Simulation summary

Compound  Space group  System  Functional  Remark  Result  measured
Hf4AgPd3Cu4  I4mm  -  DFT-PBEsol  -  longitudinal acoustic velocity (polycrystalline average) 4.381 km s⁻¹; aggregate shear-wave velocity VS 2.104 km s⁻¹; θD from elastic constants 280.8 K  -
Pd3AuZn  C2/c  -  DFT-PBEsol  -  V/N 14.8 Å³ per atom  -
uranium oxytelluride (UOTe)  P4/nmm  neutral V(O) defect, 24-atom host supercell, chemical potentials taken from the elemental phases  DFT-PBEsol  -  E_f 5.74 eV  -
CaZn4Si3  P4/mmm  neutral V(Ca) defect, 32 atoms per supercell  DFT-PBEsol  -  mean density of states in a window of roughly ±0.4 eV centred on EF 0.233 states/eV per atom  -
BeNaAgSiSe4  I-4  -  DFT-PBEsol  -  calculated E_gap 1.46 eV  -
Y8GaAl2  P-1  neutral Al vacancy, 33-atom cell, from the pure elements  hybrid DFT (HSE06)  doubtful: it includes the strain energy of another functional's geometry  E_f 1.97 eV  -
SrCa3Cu4  P3m1  -  DFT (r2SCAN)  -  unit-cell parameter a 4.164 angstrom; lattice parameter c 14.80 angstrom  -
MgMn2Cl6  C2/m  neutral V(Mn) defect, 36-atom host supercell, chemical potentials taken from the elemental phases  DFT (LDA)  not the ground state; doubtful: it includes the strain energy of another functional's geometry  E_f 2.38 eV  -
ordered CdS0.5Se0.125Te0.375  Cm  -  r²SCAN+SOC  doubtful: it includes the strain energy of another functional's geometry  formation energy per atom -0.67 eV atom⁻¹  -
Rb2LiCrI6  P-3m1  (10-10) surface, 13.6 Å film  HISS  -  ionization potential 6.22 eV  -
CaY2Te3  P-3m1  neutral Y(i) defect, 24 atoms per supercell  DFT-PBEsol  -  mean density of states in a window of roughly ±0.4 eV centred on EF 0.514 states/eV per atom  -
Co2Ni5Ir  I4/mmm  -  DFT (r2SCAN)  -  magnetic moment per atom 1.06 μB per atom  -
Au5Zn4Ge  P4/mmm  -  DFT (r2SCAN)  -  formation energy per atom -0.11 eV atom⁻¹  -
L12 Fe3Ga  Pm-3m  -  DFT (LDA)  -  mean density of states in a window of roughly ±0.4 eV centred on EF 0.839 states/eV per atom; DOS spin polarization near EF -12.77 %; largest single-site spin moment (m_max) 2.205 Bohr magnetons  Fe3Ga (Fm-3m): ordered moment = 2.5 μB (for Fe)
ordered ZrSb0.5As0.25P0.25 (11-20)  P-3m1  7.7 Å thin film  SOGGA  -  mean density of states in a window of roughly ±0.2 eV centred on EF 0.611 states/eV per atom  -
MgY2HfO6 (010)  P2_1/c  8.5 Å thin film  hybrid DFT (HSE06)  -  calculated E_gap 4.50 eV  -
ScTi3Co6Ni2  R3m  -  DFT (r2SCAN)  doubtful  mean density of states in a window of roughly ±0.4 eV centred on EF 0.892 states/eV per atom; DOS spin polarization near EF -26.64 %; largest single-site spin moment (m_max) 1.613 Bohr magnetons  -
Ca5Pb3 (10-11)  P6_3/mcm  5.2 Å thin film  PET-OMat-S (machine-learned potential)  -  specific surface energy 0.49 J/m^2  -
BaAuGe  P213  In substituting for Au, 1 in 8  DFT (r2SCAN)  -  mean density of states in a window of roughly ±0.4 eV centred on EF 0.458 states/eV per atom  -
ordered In0.5Al0.5As0.5Sb0.5  P3m1  neutral In(As) defect (next to 1 Al and 3 In), 32 atoms per supercell  DFT-PBEsol  -  calculated HOMO-LUMO energy gap ΔEHL 0.000 eV  -
BaMgAl2  C2/m  -  DFT (r2SCAN)  -  mean density of states in a window of roughly ±0.4 eV centred on EF 0.613 states/eV per atom; GH 20.57 GPa; Young's modulus (Voigt–Reuss–Hill average) 51.80 GPa; VRH Poisson's ratio 0.259; longitudinal acoustic velocity (polycrystalline average) 4.591 km s⁻¹; aggregate shear-wave velocity VS 2.618 km s⁻¹  -
ordered Zr0.5Ti0.5Si0.75Ge0.25Te  Fmm2  -  HISS  doubtful: it relaxed to a cell whose proportions differ from the given one's by over 8%  V/N 21.7 Å³ per atom  -
La4SnSbSe2  P2/m  neutral V(Sb) defect, 32-atom host supercell, chemical potentials taken from the elemental phases  DFT-PBEsol  -  E_f 3.33 eV  -
YSc4InN6  P-3m1  neutral V(Sc) defect (site 2 of 2), 36-atom host supercell, chemical potentials taken from the elemental phases  MACE-MPA-0 (machine-learned potential)  -  E_f 7.35 eV  -